compound, symmetry, case, functional, remark, result, experimental value
ordered Sc0.5In0.5N, R-3m, -, PET-OMAD-S (machine-learned potential), -, average volume per atom 12 Å3/atom, -
ordered Sr0.25Ca0.75S, P4/mmm, -0.75% axial strain in the [110] direction, PBEsol, -, static relative permittivity 12, -
Ba2 Mo1 N1 Zn1, P4/mmm, -, HISS, doubtful; without LO-TO splitting, ω_max(Γ) 465 cm-1, -
gupeiite (Fe3Si), -, -1.6% axial strain in the [001] direction, PBEsol, -, total magnetic moment per atom 1.2 μ_B/atom, unstrained Fe3Si (Fm-3m): saturation moment per atom = 1.2 μB (saturation magnetization)
Al2 Ir1 Pt1, Cmme, -, HSE06, -, calculated bandgap energy 0.0 eV, -
C1 Cu1 N1 Se1, P63mc, with the lattice vectors of CuCNS, HSE06, -, calculated bandgap energy 2.5 eV, -
Al1 Cd1 Cr1 F6, P312, -, PBEsol, doubtful: it relaxed to a cell whose proportions differ from the given one's by over 8%, min. optical phonon freq. at Γ (imag. as negative) -54.35 cm-1, -
Pb1 Se6 Sn5, C2/m, under +2.4% shear between [001] and [010], r2SCAN, -, mean distance to the closest neighbouring atom 2.981 Å; min. Pb–1NN distance 3.046 Å; largest Pb–ligand distance in the first coordination shell 3.088 Å, -